Task: estimate the PBE result for a (110)-oriented surface of cubic boron monoarsenide [F-43m, No. 216] (t_film = 13.5 Å).
Answer: calculated band gap 0.46 eV
Experimentally, BAs (cubic, F-43m) has a band gap of 2.1 eV (single crystal, (110) face, approximate, interior of cleaved surface, p-type, possible tip-induced band bending, scanning tunnelling spectroscopy).

Task: estimate the PBEsol result for a (11-20)-oriented surface of WC-type niobium(III) nitride (t_film = 4.4 Å).
Answer: calculated band gap 0.00 eV
Measurements on bulk NbN (phase not stated) find a band gap of 0 eV (a metal, no gap).

Task: estimate the PBE result for the (11-20) surface of SnGe4Si [P3m1] (4.1 Å film, hydrogen-capped).
Answer: calculated band gap 1.75 eV

Q: What does PBEsol give for Ti₂Fe₃Ga [P6₃/mmc, No. 194] (remark: doubtful)?
A: The calculated band gap is 0.00 eV.

Q: What does LDA give for D022 titanium trialuminide?
A: The calculated band gap is 0.00 eV.
Measurements on TiAl3 (phase not stated) find a band gap of 0 eV (metallic, no gap).

Q: What does PBE give for a (100)-oriented surface of SnGeSi [C2/m, No. 12] (film thickness: 18.7 Å, termination: H)?
A: The calculated band gap is 0.24 eV.

Task: estimate the PBEsol result for Mn₂CoNiAl₂Si₂ [P-4m2, No. 115].
Answer: calculated band gap 0.00 eV

Q: What does PBE give for a (001)-oriented surface of HfZr₂N₃ [Immm, No. 71] (t_film = 14.4 Å)?
A: The calculated band gap is 0.00 eV.

Q: What does PBEsol give for a (10-10)-oriented surface of CsCdBr₃ (cesium cadmium tribromide) [P6₃/mmc, No. 194] (t_film = 19.8 Å)?
A: The calculated band gap is 2.93 eV.
In the lab, bulk CsCdBr3 (P63/mmc) shows an optical gap of 4.1 eV (experimental value quoted from earlier work).

Q: What does PBEsol give for a (100)-oriented surface of β-gallia (t_film = 17.9 Å)?
A: The calculated band gap is 2.26 eV.
In the lab, bulk Ga2O3 (β, C2/m) shows an optical gap of 4.7 eV (single crystal, (100) face, UV transmission).

Task: estimate the TPSS result for the (11-20) surface of In2GaAlN4 [P3m1] (5.1 Å film).
Answer: calculated band gap 0.68 eV

Task: estimate the PBE result for HfIr₃ [Pm-3m, No. 221].
Answer: calculated band gap 0.00 eV